Calculated properties

Crystal; Symmetry; Case; Functional; Result; measured
ordered ZnGeP0.5As1.5; P1; under uniaxial strain of -1% in the [100] direction; r2SCAN; average volume per atom 21.8 Å^3/atom; -
Hf5Ta; P-62m; -; WC; density of states within about 0.2 eV of the Fermi energy 1.226 states/eV per atom; -
AgAu2CoIn2; P3m1; -; MACE-MPA-0 (machine-learned potential); lowest optical phonon frequency at Γ (imaginary shown as negative) 51.18 cm^-1; -
YNaPb2S4; P2/m; -; HSE06; average volume per atom 24.4 Å^3/atom; -
Ti3Ag3Pt2; R-3m; -; SevenNet-l3i5 (machine-learned potential); average volume per atom 16.7 Å^3/atom; -
Cu2Sb-type manganese aluminum germanide; -; biaxially strained by -1.5% in the (001) plane; HISS; "density of states within about 0.2 eV of the Fermi energy 0.294 states/eV per atom; near-E_F spin polarization -41.53 %; highest spin moment of any atom 3.494 Bohr magnetons"; unstrained MnAlGe (P4/nmm): ordered moment = 1.4 μB (powder, for Mn, neutron diffraction)
TlNO2 (thallous nitrite); P3_121; biaxially strained by -1.2% in the (0001) plane; r2SCAN; "energy relative to the unstrained structure 1.033 meV per atom; mean in-plane stress σ_∥ (positive = tensile) -0.567 GPa"; -
IrW3; Pm-3n; -; SOGGA; average volume per atom 15.3 Å^3/atom; -